When AuGeInSe₄ [I-4] is calculated with PET-OMat-S (machine-learned potential), the compression modulus is 29 GPa. We ran SevenNet-l3i5 (machine-learned potential) on O₆RuSrTe [P312] and found that its polycrystalline shear modulus in the Voigt-Reuss-Hill approximation is 33.62 GPa, its Hill Young's modulus EH is 89.40 GPa, its C11 is 166.8 GPa, its C12 is 96.46 GPa, its C13 is 52.65 GPa and its C33 is 99.39 GPa. When Cu₃FeS₂Se₂ [Cmm2] is calculated with r²SCAN, the net magnetization is 0.38 μB/atom. When GeSi₅ [C222] (biaxially strained by +3% in the (001) plane) is calculated with HSE06, the CBM effective mass is 0.26 m₀. When AlGaPSb [Pm] is calculated with PBE0, the calculated band-gap energy is 1.29 eV. When Al₃Zr₅ [I4/mcm] (-0.75% uniaxial strain parallel to [001]) is calculated with PBEsol (remark: doubtful: the average over energy may be far from the value at the Fermi level itself, and can even change the other way), the density of states within about 0.4 eV of the Fermi energy is 1.096 states/eV per atom. We ran HSE06+D3(BJ) on C₇H₁₀O₅ [P1] and found that its calculated min. direct gap is 6.700 eV. When Al5InP2As4 [P3m1] is calculated with PET-OMat-S+D3(BJ) (machine-learned potential), the V/N is 22.7 Å³ per atom. When Ba₂N₂Ni [I4/mmm] is calculated with PBEsol+SOC, the maximum spin magnetic moment on a single atom is 0.900 μB and the maximum absolute m_orb over all atomic sites is 0.019 μB. We ran mBJ on Ba2CaB6O12 [R-3] and found that its CBM effective mass is 0.67 m₀. When HfRu3C [Pm-3m] (+0.8% biaxial strain in the (110) plane) is calculated with BLYP, the density of states within about 0.2 eV of the Fermi energy is 0.310 states/eV per atom. We ran HSE12 on BaO₆SrTi₂ [Pmm2] and found that its calculated min. direct gap is 4.356 eV. Experimentally, BaO6SrTi2 (alloy, Pm-3m) has a smallest direct gap of 3.96 eV (film, optical transmittance).